DFT results

compound; space group; experiment; method; lowest Γ-point optical phonon frequency from a machine-learned potential (negative if imaginary) [cm^-1]; highest Γ-point phonon frequency without LO-TO splitting (machine-learning potential) [cm^-1]; lowest phonon frequency at cell-doubling wavevectors from a machine-learning potential (negative if imaginary) [cm^-1]; largest imaginary phonon frequency from a machine-learning potential (given as negative, 0 if none) [cm^-1]; MLIP maximum phonon frequency [cm^-1]
BaSbO3; P213; BaSbO3 (breathing-distorted cubic perovskite, Fm-3m): highest zone-centre phonon 672 cm⁻¹ (powder, Raman scattering); a learned potential, harmonic, on a structure that the potential relaxed and DFT didn't; -74; 676; -49; -74; 689